DFT results

compound; symmetry; system; method; remark; result; lab value
wurtzite BP; P6_3mc; -; DFT (r2SCAN); -; calculated minimum direct band gap 2.941 eV; BP (F-43m): smallest direct gap 4.25 eV (film, photo- and electroreflectance)
Ti2N; P-31m; -; DFT (PBEsol); -; formation energy from the elements -1.41 eV/atom; Ti2N (P42/mnm): formation enthalpy -397.4 kJ/mol (handbook value quoted as experimental)
TiAg5; P-62m; -; DFT (PBEsol); -; calculated Eg 0.00 eV; -
SnCuAg2S4; I-4; -; r2SCAN+SOC; -; formation energy from the elements -0.33 eV/atom; -
PbGeCl2I2; P-1; -; rVV10; -; formation energy from the elements -1.00 eV/atom; -
LuCaS2; P4/mmm; -; hybrid DFT (HSE06); -; "DOS near EF (about ±0.2 eV) 0.210 states/eV per atom; average Fermi velocity 10.65 10⁵ m/s"; -
wurtzite ZnS; P63mc; -1% biaxial strain in the (10-10) plane; DFT (PBEsol); without LO-TO splitting; top zone-centre optical mode 344 cm^-1; unstrained ZnS (F-43m): highest zone-centre phonon 276.9 cm⁻¹ (inelastic neutron scattering at room temperature)
GaYSe3; P3m1; -; PBE0; -; calculated Eg 1.73 eV; -
Sn3Ga7; C2/m; -; hybrid DFT (HSE06); -; formation energy from the elements 0.11 eV/atom; -
ordered Zr0.5Ti0.5Se2; P2/m; -; rVV10; -; lowest Γ-point phonon frequency excluding acoustic modes (imaginary reported as negative) -73.28 cm^-1; -
ordered In0.5Al0.5As0.75P0.25; R3m; -; DFT (r2SCAN); -; lowest Γ-point phonon frequency excluding acoustic modes (imaginary reported as negative) 45.04 cm^-1; -
CaRh2B2; Fddd; -; OFR2; -; DOS near EF (about ±0.2 eV) 0.197 states/eV per atom; -